Task: estimate the PBE result for YRh3C [Pm-3m] (+1.5% uniaxial strain along [111]) (remark: without LO-TO splitting).
Answer: highest-frequency Γ mode without LO–TO splitting 326 cm⁻¹

Task: estimate the PET-MAD-S 1.6 (machine-learned potential) result for Ag2CuSn [P3m1] (remark: without LO-TO splitting).
Answer: highest-frequency Γ mode without LO–TO splitting 192 cm⁻¹

Task: estimate the PBEsol result for GaAl₂ [P3̄m1] (-1.2% isotropic strain within the (0001) plane) (remark: doubtful: the k-mesh, or the interpolation on it, may be too coarse; without LO-TO splitting).
Answer: highest-frequency Γ mode without LO–TO splitting 274 cm⁻¹

Q: What does PBE+D3(BJ) give for AlBNAs [P6̄m2] (under 3 GPa pressure) (remark: without LO-TO splitting)?
A: The highest-frequency Γ mode without LO–TO splitting is 976 cm⁻¹.

Q: What does PET-MAD-S 1.6 (machine-learned potential) give for Sc₅AlN₆ [P31m] (remark: without LO-TO splitting)?
A: The highest-frequency Γ mode without LO–TO splitting is 659 cm⁻¹.

Task: estimate the MACE-MPA-0 (machine-learned potential) result for KLaZr₂O₆ [Amm2] (remark: without LO-TO splitting).
Answer: highest-frequency Γ mode without LO–TO splitting 753 cm⁻¹

In experiments on ZnGeN2 (Pna21), the highest zone-centre phonon is 785.9 cm⁻¹ (single crystal, polarized micro-Raman).
Task: estimate the RPBE result for ZnGeN2 [R3m] (remark: without LO-TO splitting).
Answer: highest-frequency Γ mode without LO–TO splitting 716 cm⁻¹

Q: What does PET-OMat-S (machine-learned potential) give for NaLaPI [P4/mmm] (remark: without LO-TO splitting)?
A: The highest-frequency Γ mode without LO–TO splitting is 191 cm⁻¹.